Simulation summary

Calculations on ordered Sn$_{0.25}$Si$_{0.25}$Ge$_{0.5}$ (#156) with PBEsol yield a lattice parameter a of 4.128 angstrom and a unit cell dimension c of 20.23 angstrom.

With LDA, we obtain for a sheet of Cr4SO3Br4 a largest on-site spin moment of 2.821 Bohr magnetons and a mixing enthalpy ΔH$_{mix}$ with respect to CrSBr and CrOBr in the same 2D structure of 89.39 meV/atom.

With HSE06@PBE, we obtain for BNbO$_{4}$(1 1 0) (#141) (4.4 Å film) a calculated band gap of 4.54 eV.

Calculations on L10 CoPt(1 0 1) (#123) (13.1 Å film) with PBE yield a vacuum work function of 5.18 eV.

With PBE+D4, we obtain for an ultrathin sheet of ordered In$_{0.5}$Ga$_{0.5}$Se$_{0.25}$S$_{0.75}$ (remark: doubtful: it includes the strain energy of another functional's geometry) a mixing enthalpy ΔH$_{mix}$ with respect to InGaS$_{2}$ and InGaSe$_{2}$ in the same 2D structure of 9.754 meV/atom.

Calculations on a gold substitutional in fcc Ag (1 in 27) with PBEsol (remark: doubtful: the cell may not be fully relaxed) yield a lattice parameter a of 4.054 angstrom, an avg. dopant–NN distance (12 neighbors) of 2.870 angstrom and a change in cell volume per atom of 0.129 %.

Calculations on an ultrathin sheet of α-GeSe (2 layers) with HSE06@PBE yield an ionization energy of 4.87 eV. Experimentally, GeSe (orthorhombic layered, Pnma) has an ionisation energy of 5.48 eV (XPS).

Calculations on BaSe$_{2}$ (#15) with PW91 yield a calculated band gap of 0.77 eV.

With LDA, we obtain for a sheet of In3GaTe2Se2 (Cm) (1 layer) (remark: doubtful) an electron affinity χ of 4.46 eV.

With rev-vdW-DF2, we obtain for a substitutional bismuth impurity at the tellurium site (next to 3 Nb) in NbTe$_{4}$W (#187) (1 in 16) a DOS within ~0.4 eV of E$_{F}$ of 0.469 states/eV per atom.

Calculations on a substitutional carbon impurity at the nitrogen site in AsIn$_{2}$N (#156) (1 in 9) with PBEsol yield a lattice parameter a of 3.841 angstrom, a unit cell dimension c of 6.628 angstrom, an avg. dopant–NN distance (4 neighbors) of 2.233 angstrom and a change in cell volume per atom of -0.239 %.

Calculations on NPPbZn(11$\bar{2}$0) (#156) (5.7 Å film) with rVV10 (remark: doubtful: it includes the strain energy of another functional's geometry) yield a specific surface energy of 0.79 J/m^2.

Calculations on the (0001) surface of SnGe (R-3m) (21.2 Å film, hydrogen-capped) with MACE-MPA-0 (machine-learned potential) yield a surface energy γ relative to the bulk crystal and gas-phase H$_{2}$ of 0.306 J/m^2.

Calculations on ordered InGa$_{0.5}$Al$_{0.5}$O$_{3}$(11$\bar{2}$0) (#148) (7.9 Å film) with PBE yield an ionization energy of 6.57 eV.

Calculations on C15 MgZn2 (Fd-3m) with PW91 (remark: doubtful) yield a DOS within ~0.4 eV of E$_{F}$ of 0.297 states/eV per atom.

Calculations on a neutral tantalum monovacancy (site 2 of 2) in ordered Ta$_{0.6}$Nb$_{0.4}$C (#12) (30-atom cell, from the pure elements) with PBEsol yield a defect formation enthalpy ΔH$_{f}$ of 4.42 eV.

With HSE06@PBE, we obtain for a sheet of β-GaSe (P63/mmc) (4 layers) an electron affinity χ of 3.78 eV. Measurements on GaSe (phase not stated) find an electron affinity of 3.35 eV.

Calculations on ZnCdSn2O6 (Cm) with PBE (remark: doubtful) yield an ε$_{∞}$ (isotropic average) of 4.971 and a long-wavelength index of refraction (isotropic average) of 2.229.

With r2SCAN, we obtain for C$_{2}$PdRb$_{2}$(11$\bar{2}$0) (#164) (10.7 Å film) an ionization energy of 2.27 eV.

Calculations on BaN$_{2}$(0 1 0) (#15) (8.7 Å film) with optB88-vdW yield a DOS within ~0.2 eV of E$_{F}$ of 0.584 states/eV per atom.

Calculations on In2TeSe (P63mc) with HSE06 yield a calculated direct band gap of 0.865 eV.

Calculations on As$_{2}$Ru$_{2}$Sr (#139) with r2SCAN yield a DOS within ~0.2 eV of E$_{F}$ of 0.331 states/eV per atom.

With PBE, we obtain for an ultrathin sheet of HfSSe (#156) (3 layers) a reciprocal of the direction-averaged inverse hole effective mass of 0.211 m0.

With LDA, we obtain for D1a MoNi$_{4}$(0 0 1) (3.5 Å film) a DOS within ~0.2 eV of E$_{F}$ of 1.339 states/eV per atom.

Calculations on ordered Hf$_{0.5}$Zr$_{0.5}$O$_{2}$(1 0 0) (#65) (13.7 Å film) with PBE yield a calculated direct band gap of 3.712 eV.

Calculations on O$_{4}$SiTi (#65) with r2SCAN yield an ε$_{∞}$ (isotropic average) of 5.147 and a long-wavelength index of refraction (isotropic average) of 2.269.

With PBE, we obtain for CN$_{4}$Ti$_{5}$ (#166) a DOS within ~0.4 eV of E$_{F}$ of 0.392 states/eV per atom.

Calculations on a substitutional antimony impurity at the lead site in CdPbS$_{2}$ (#166) (1 in 7) with PET-MAD-S 1.6 (machine-learned potential) yield a substitutional energy of 1.30 eV.

Calculations on AuIn$_{4}$Mn (#97) with PBEsol yield a net spin moment of 0.56 μB per atom.

With HSE06@PBE, we obtain for Cd$_{2}$HgTe$_{3}$(1 0 0) (#119) (7.1 Å film) an ionization energy of 5.59 eV.

With PBEsol, we obtain for the (11-20) surface of MgCd2ZnS4 (P3m1) (10.0 Å film) an electron affinity χ of 3.95 eV.

Calculations on an ultrathin sheet of ordered HfSSe$_{0.5}$Te$_{0.5}$ (#6) (2 layers) with PBE+D3(BJ) yield a cleavage energy E$_{cl}$ of 0.43 J/m^2.